First-principles data

The (110) surface of NaGe2N3 [Cmc21] (10.1 Å film) was studied in PET-OMat-S (machine-learned potential), where its surface energy equals 1.06 J/m2. Within r²SCAN, the α-quartz GeO2(0001) surface [P3_221] (slab thickness = 7.6 Å) is found to have an ionization potential of 8.60 eV. An ultrathin sheet of ThTe3 [P2_1/m] (layer number N = 1) was studied in HSE06, where its calculated smallest direct gap equals 1.640 eV. Within GFN1-xTB (tight binding), indium at the niobium position in NbWS2Se2 [P3m1] (sublattice concentration 1/4) (remark: doubtful: it relaxed to a cell whose proportions differ from the given one's by over 8%) is found to have a density of states within about 0.4 eV of the Fermi level of 0.514 states/eV per atom. Within PBE+D3(BJ), BiSbSeSTe [P2/m] is found to have a volume of 28.2 Å³/atom. Within PBE+D3(BJ), a neutral silicon-on-germanium antisite in Si2GeN4 [P2_1/m] (42-atom cell, chemical potentials of the pure elements) (remark: doubtful: it includes the strain energy of another functional's geometry) is found to have a formation energy of -2.76 eV. An ultrathin sheet of Bi3SbSe2Te4 [Cm] (layer number N = 1) was studied in PBE+D3(BJ), where its cleavage energy equals 0.46 J/m2. Within GGA-PBE, the (001) surface of clinopyroxene MgGeO3 [C2/c] (5.1 Å film) is found to have an electron affinity of 3.75 eV. the WGeSi(100) surface [I4mm] (slab thickness = 6.5 Å) was studied in GGA-PBEsol, where its mean distance to the nearest neighbour equals 2.574 Å, its distance between the film's outermost nuclei equals 5.119 Å and its shortest distance between two atoms equals 2.523 Å. A neutral oxygen vacancy defect in tetragonal HfO2 (+1% biaxial strain in the (001) plane, 24-atom supercell) was studied in GGA-PBE, where its largest shift of a host atom equals 0.075 Å. Within r²SCAN, Sn substituting for Si in 1H-CaAlSi [P-6m2] (1 in 8) is found to have a substitution energy of 0.29 eV. the Mo3InSe3(0001) surface [P6_3/m] (slab thickness = 8.9 Å) was studied in CHGNet 0.3.0 (machine-learned potential), where its surface energy equals 0.53 J/m2. TiSn2S4Se2 [Cm] was studied in PBE+D3(BJ), where its mean spacing of the layers equals 5.807 Å. YNbO4 [F222] was studied in HSE06@PBE, where its calculated band gap equals 3.75 eV. Experiment gives YNbO4 (monoclinic fergusonite, C2/c) a band gap of 4.56 eV (powder, 300 K, diffuse reflectance). Within WC, the InCu3O2(0001) surface [R-3m] (slab thickness = 13.1 Å) is found to have a surface energy of 0.10 J/m2. Si-I was studied in r²SCAN, where its calculated band gap equals 0.81 eV. In the lab, it shows a band gap of 1.1 eV (bulk). Within GGA-PBEsol, YSc2In3N6 [C2/m] is found to have a shortest distance between two atoms of 2.191 Å. face-centered cubic Ac was studied in r²SCAN, where its lattice constant a equals 5.694 Å, its density equals 8.168 g/cm³, its mean distance to the nearest neighbour equals 4.026 Å and its shortest distance between two atoms equals 4.026 Å. In the lab, Ac (fcc, Fm-3m) shows a density of 10.07 g/cm³ (298 K, X-ray). the ordered Mg0.6Zn0.4O(100) surface [C2/m] (slab thickness = 8.7 Å) was studied in GGA-PBE, where its work function equals 5.07 eV. Within HSE06@PBE, the ordered Mg0.5Cd0.5S0.5Se0.5(11-20) surface [P3m1] (slab thickness = 8.3 Å) is found to have a calculated smallest direct gap of 3.217 eV. PbSi3C2Ge2 [Cmm2] was studied in PET-MAD-S 1.6 (machine-learned potential), where its formation energy equals 0.46 eV/atom. Within PET-MAD-S 1.6 (machine-learned potential), the ordered Ge0.5Si0.5O2(010) surface [Cc] (slab thickness = 4.4 Å) is found to have a surface energy of 0.55 J/m2. Tin at the aluminum position (site 4 of 5) in ordered Ta0.5Nb0.5Al5 [P312] (10% Sn doping) was studied in GGA-PBE, where its lattice constant a equals 5.094 Å, its lattice constant c equals 9.123 Å, its mean distance from the doped site to its 12 nearest neighbours equals 2.939 Å and its change in volume per atom equals 4.638 %. A neutral tellurium vacancy defect in BeTeO4 [I-4] (30-site supercell) was studied in r²SCAN (remark: doubtful: the result may have an error that comes from the set-up or the analysis), where its mean outward shift of the defect site's first shell of neighbours equals -0.424 Å.